How well do first-principles methods describe C11H9N3 (P-1)?

### Volume
| source | value | notes |
|---|---|---|
| r2SCAN+rVV10 | 9.46 Å³/atom | calculated |
| lab | 10.06 Å³/atom | 150 K, diffraction |